First-principles data

Calculations on a (001)-oriented surface of K1 S2 Sb1 in C2/c (8.9 Å thick layer) with HSE06@PBE yield an electron affinity χ of 2.96 eV. With DFT-PBE, we obtain for a two-dimensional (2D) nanosheet of As1 P1 an electron affinity χ of 3.92 eV. Calculations on a (010)-oriented surface of cadmium orthostannate in Pbam (14.9 Å thick layer) with DFT-PBEsol yield an electron affinity χ of 5.38 eV. Calculations on a (110)-oriented surface of sphalerite zinc(II) selenide (6.0 Å thick layer) with DFT (LDA) yield an electron affinity χ of 4.08 eV. In the lab, it shows an electron affinity of 4.12 eV ((110) face, photoemission ionisation energy minus band gap). Calculations on a (110)-oriented film of gallium(III) arsenide (thickness ≈ 10 Å, Sb substituted for the outermost As) with HSE06@PBE yield an electron affinity χ of 3.86 eV. Calculations on a sheet of alpha-GeSe in Pnma (2 layers) with DFT (LDA) yield an electron affinity χ of 3.85 eV. Experiment gives GeSe (Pnma) an electron affinity of 4.27 eV (ionisation energy less the band gap). Calculations on a (110)-oriented surface of 3C-carborundum in F4̄3m (film thickness: 15.4 Å, termination: H) with hybrid DFT (HSE06) yield an electron affinity χ of 3.11 eV. With DFT (LDA), we obtain for a (001)-oriented surface of monoclinic zirconium oxide (10.4 Å thick layer) an electron affinity χ of 4.01 eV. In the lab, ZrO2 (phase not stated) shows an electron affinity of 2.5 eV.